DFT results

Within LDA, intermetallic Sr₃Tl (space group P4/mmm, No. 123) (on the lattice of Sr3Al) is found to have a GH of 12.15 GPa, a Hill Young's modulus EH of 31.89 GPa, an elastic modulus C11 of 48.10 GPa, an elastic modulus C12 of 15.50 GPa, an elastic modulus C13 of 25.16 GPa and an elastic modulus C33 of 29.95 GPa.
Within MACE-MPA-0 (machine-learned potential), high-temperature cubic Ni₃Sn (at 4 GPa) is found to have a cell volume per atom of 12.7 A^3/atom. Experiment gives Ni3Sn (Fm-3m) at ambient pressure a volume of 13.37 Å³/atom (diffraction).
Within PBEsol, the barium strontium zirconium oxide BaSrZr₂O₆ (space group Amm2, No. 38) (-1% biaxial strain in the (100) plane) is found to have a cell volume per atom of 14.2 A^3/atom.
vanadium dioxide(R) (+1.5% uniaxial strain along [110]) was studied in PBEsol, where its calculated band gap equals 0.00 eV. In experiments on unstrained VO2 (phase not stated), the band gap is 0.6 eV (approximate value).
Within PBEsol, Sc₂Al₃BN₆ (space group R3, No. 146) (+1% biaxial strain in the (0001) plane) is found to have an a of 5.534 Å, a unit cell dimension c of 14.49 Å, a calculated density of 3.443 g cm⁻³, a ⟨dNN⟩ of 1.808 Å, a min. B–1NN distance of 1.595 Å and a d_max from B to its first coordination shell of 1.743 Å.
intermetallic Rh₄NiAl₅ (space group P4/mmm, No. 123) was studied in MS1, where its density of states N(E) averaged over approximately EF ± 0.2 eV equals 0.344 states/eV per atom.
SiO2 (space group P6322) (-0.8% uniaxial strain along [0001]) was studied in WC, where its calculated direct band gap equals 5.775 eV. In the lab, unstrained SiO2 (P42/mnm) shows an optical gap of 8.75 eV (single crystal, 290 K, optical absorption threshold).
Within TPSS, Cu3Au-type Ni₃In (spins ferromagnetic) is found to have a calculated band gap of 0.00 eV. As measured, Ni3In (P63/mmc) has a band gap of 0 eV (a metal, no gap).
intermetallic Mo₅Ru₂ (space group C2/m, No. 12) was studied in HSE06 (remark: doubtful: it includes the strain energy of another functional's geometry), where its E_f equals 0.27 eV/atom.
Within TASK, V₂SSe₃ (space group Pmn2₁, No. 31) is found to have a net magnetic moment μ of 0.36 μB/atom.
Within r2SCAN, the uranium tungsten boride UWB₄ (space group Cmmm, No. 65) is found to have a density of states N(E) averaged over approximately EF ± 0.4 eV of 0.476 states/eV per atom and a spin polarisation of the electronic states near the Fermi level of 27.62 %.
NiB2SiO6 (space group R-3) was studied in RPA@r²SCAN, where its E_f equals -2.41 eV/atom.